r²SCAN run on HfNbGaC (P-3m1) finished: shear modulus = 115 GPa, Young's modulus = 280 GPa
r²SCAN run on Fe3Co3Ge2 (Pmmm) finished: density = 8.75 g/cm³, energy above competing phases = 70 meV/atom, cohesive energy = 4.59 eV/atom, states at Fermi level = 0.30 per eV per atom
r²SCAN run on Ca2InP3Pt7 (118) (#119) finished: surface energy = 1.20 J/m²
r2SCAN+rVV10 run on Mo3Te3Tl (11-20) (#176) finished: surface energy = 0.33 J/m²
r²SCAN run on Ba2La2Se5 (#64) finished: shear modulus = 24 GPa, Young's modulus = 63 GPa
r2SCAN+rVV10 run on La8Ge3SbTe4 (R-3m) finished: surface energy of the lowest termination of the easiest face = 0.66 J/m², work function of the lowest termination of the easiest face = 3.37 eV
a Pourbaix diagram (r2SCAN, with tabulated energies of ions and oxides) run on Ni4P2Sc (#136), pH: 7 finished: driving force to decompose in water at pH 7 and 0 V = 0.75 eV per atom, share of its atoms other than O and H that dissolve or leave as gas at pH 7 and 0 V = 14 %, volume of the solids with oxygen that it turns into at pH 7 and 0 V, over its own = 1.5
r²SCAN run on BPSi2 (114) (#122) (remark: may be polar) finished: surface energy = 1.76 J/m²
HSE06 run on Bi6O19Sr4 (#197) finished: calculated band gap = 1.53 eV
r2SCAN+U run on BiZnVO5 (P21/c) finished: calculated least direct gap = 3.37 eV
the study of a defect (r2SCAN+rVV10, against HSE06's band edges) run on ordered MgSe0.75S0.25 (#160), As_Se finished: defect's formation energy in mid-gap, under the growth that favours it = 1.25 eV
r2SCAN+rVV10 run on OSn2Sr6 (#14) finished: density = 4.46 g/cm³, energy above competing phases = 67 meV/atom, cohesive energy = 3.54 eV/atom